Formula & Symmetry & System & Theory & Remark & Result & expt. \\
\hline
Al₂B₅N₆P & R3m, rhombohedral & biaxially strained by +3% in the (0001) plane & r²SCAN & without LO-TO splitting & ω_max(Γ) 1194 cm-1 & - \\
Cs₂Pb₂Br₃Cl₃ & Cm, monoclinic & - & SOGGA & - & cell volume per atom 34.8 A^3/atom & - \\
CuGa₃As₂Se₂ & P4̄m2, tetragonal & - & r²SCAN & - & a-axis lattice constant 3.977 Å; length of lattice vector c 11.28 Å; D_calc 5.403 g/cm3; average nearest-neighbour interatomic distance 2.427 Å & - \\
digallium pentatelluride (Ga₂Te₅) & C2/m, monoclinic & - & rVV10 & - & cell volume per atom 32.9 A^3/atom & - \\
NaLi2AcP2 & P-3m1 & - & r²SCAN & - & electron band mass 0.49 m₀ & - \\
L12-ordered Fe₃Pt & - & (110) plane strained biaxially by +2.4%, remaining dimensions unchanged & HSE06 & - & N(E) within ~0.2 eV of EF 0.310 states/eV per atom; spin polarisation of the electronic states near the Fermi level -40.72 %; maximum spin magnetic moment on a single atom 3.334 μ_B & unstrained Fe3Pt (Pm-3m): ordered moment 2.7 μB (for Fe) \\
Ac₃LuO₄Se₂ & Cm, monoclinic & - & PBEsol & - & average high-frequency dielectric constant 5.489; directionally averaged long-wavelength refractive index 2.343 & - \\
In₈P₇As & P3m1, trigonal & - & r²SCAN & - & D_calc 4.815 g/cm3; average nearest-neighbour interatomic distance 2.564 Å; a-axis lattice constant 4.186 Å; length of lattice vector c 27.50 Å; ⟨dNN⟩ (In site, 4-fold coordination) 2.569 Å & - \\
NiCuAg₂ & C2/m, monoclinic & - & r²SCAN & - & net spin moment 0.12 μB/atom & - \\
In₂Al₂AsSb₃ & Pmm2, orthorhombic & - & rev-vdW-DF2 & doubtful: it includes the strain energy of another functional's geometry & ΔHf -0.15 eV atom⁻¹ & - \\
Zr₂GaC MAX phase & - & - & PBEsol & - & softest optical mode frequency at q = 0 (negative if unstable) 67.00 cm-1; phonon contribution to the basal-plane electrical resistivity at 300 K 17.84 uOhm cm; ρph(300 K) along c 102.3 uOhm cm; electron-phonon coupling constant λ 0.328; electronic MFP λe (T = 300 K) 8.201 nm & - \\
CdIn2GeSbAs3 & Cm & +1.5% uniaxial strain along [010] & r²SCAN & - & E(ε) − E(0) 1.370 meV atom⁻¹; uniaxial tensile stress (negative in compression) 1.019 GPa & - \\